We ran GGA-PBEsol on monoclinic ordered Ge₀.₂₅Si₀.₇₅O₂ in C2 ((001) in-plane biaxial strain of +2%, no out-of-plane cell relaxation) and found that its mh* (harmonic average over directions) is 2.300 m₀.

When rhombohedral In₂Ga₂AlAs₅ in R3m is calculated with GFN1-xTB (tight binding), the cell volume per atom is 24.5 Å³/atom.

When trigonal PbZnSe₂ in P3m1 is calculated with GGA-PBE, the average electron effective mass is 0.38 m₀.

We ran LDA on InP ((001)-plane biaxial strain: +1.2%) and found that its computed energy gap is 0.27 eV. In the lab, unstrained InP (sphalerite, F-43m) shows a band gap of 1.35 eV (at Γ).

When orthorhombic Rb₂VPAs in Immm is calculated with GGA-PBEsol, the cell volume per atom is 27.3 Å³/atom.

When tetragonal SnSb₂Te₄ in I4̄m2 is calculated with GGA-PBEsol, the E_f is -0.07 eV per atom. As measured, SnSb2Te4 (R-3m) has a formation enthalpy of -0.2126 eV/atom (powder, 298 K, EMF of concentration cells).

We ran GFN1-xTB (tight binding) on cubic ordered GaP₀.₅As₀.₅ in F4̄3m and found that its cell volume per atom is 23.2 Å³/atom.

We ran PW91 on orthorhombic HfZr₂TiN₄ in Pmm2 (ordering with Pmm2 symmetry, 46% of pairs unlike) (remark: doubtful: it includes the strain energy of another functional's geometry) and found that its energy measured from that of the Pmm2 ordering with an unlike-pair fraction of 62% is -9.788 meV per atom.

We ran MS2 on tetragonal Zr₃Si₅C₈ in P4̄ ((100) in-plane biaxial strain of +1.5%, no out-of-plane cell relaxation) and found that its average electron effective mass is 0.52 m₀.

We ran GGA-PBE on rhombohedral Cd₂AsI in R3m and found that its E_f is -0.32 eV per atom.

When a sheet of InGaSSe is calculated with GGA-PBE, the cell length a is 3.846 Å, the average nearest-neighbor distance is 2.530 Å and the vertical height h between the lowest and highest atoms is 5.046 Å.

We ran CHGNet 0.3.0 (machine-learned potential) on hexagonal TaMn₂ in P6₃/mmc and found that its cell volume per atom is 13.1 Å³/atom. In experiments on it, the volume is 13.26 Å³/atom (diffraction).

We ran GGA-PBE on anatase TiO₂ in I4₁/amd (at 8 GPa) and found that its cell volume per atom is 11.2 Å³/atom. In experiments on TiO2 (I41/amd) at ambient pressure, the volume is 11.36 Å³/atom (diffraction).

When monoclinic InAl₅N₆ in Cm ([100] axis strained uniaxially by -0.5%) is calculated with GGA-PBEsol, the cell length a is 16.51 Å, the lattice constant b is 3.174 Å, the unit cell dimension c is 5.124 Å, the density is 4.128 g/cm^3, the average nearest-neighbor distance is 1.904 Å and the shortest N nearest-neighbour distance is 1.842 Å.

We ran GGA-PBE on a 2D sheet of BAs (remark: without LO-TO splitting) and found that its highest optical phonon frequency at Γ is 815 cm⁻¹.

We ran HSE on cubic perovskite BiAlO3 in Pm-3m and found that its computed energy gap is 2.82 eV.

We ran rev-vdW-DF2 on trigonal ordered HfSe₁.₂Te₀.₈ in P3m1 and found that its cell length a is 3.799 Å, its unit cell dimension c is 32.12 Å, its density is 7.762 g/cm^3 and its average nearest-neighbor distance is 2.743 Å.

We ran PW91 on tetragonal Fe₃Co₂Ni in P4/mmm (remark: doubtful: it includes the strain energy of another functional's geometry) and found that its E_f is 0.05 eV per atom.

When tetragonal Sr₂TiTaO₆ in P4/mmm (shear strain of +4.5% between the [110] and [001] directions) is calculated with GGA-PBEsol, the average nearest-neighbor distance is 2.120 Å, the shortest Ta nearest-neighbour distance is 1.984 Å and the longest Ta bond length in the first coordination shell is 1.986 Å.

We ran GGA-PBEsol on CaMgCl4 in P4/mmm (remark: without LO-TO splitting) and found that its highest optical phonon frequency at Γ is 250 cm⁻¹.

We ran GGA-PBE on trigonal ZrSiC₂ in P3m1 (ordering with P3m1 symmetry, 38% of pairs unlike) and found that its cell volume per atom is 13.4 Å³/atom.

When tetragonal NaLaTi₂O₆ in I4̄2m is calculated with HSE, the computed energy gap is 3.60 eV.

We ran LDA on monoclinic Li₂SO₃ in Cc and found that its B0 is 63 GPa.

When TaSi7C8 in P3m1 is calculated with GFN1-xTB (tight binding), the density of states within about 0.4 eV of the Fermi energy is 0.153 states/eV per atom.